Ga3AlN3P (No. 156) by SCAN+rVV10 => density of states within about 0.2 eV of the Fermi energy 0.050 states/eV per atom
ordered PbS0.5Se0.5 (No. 12), -3% biaxial strain in the (001) plane, other dimensions held by HSE06 => calculated energy band gap 0.41 eV [observed: unstrained PbS0.5Se0.5 (alloy, Fm-3m): band gap 0.33 eV (300 K)]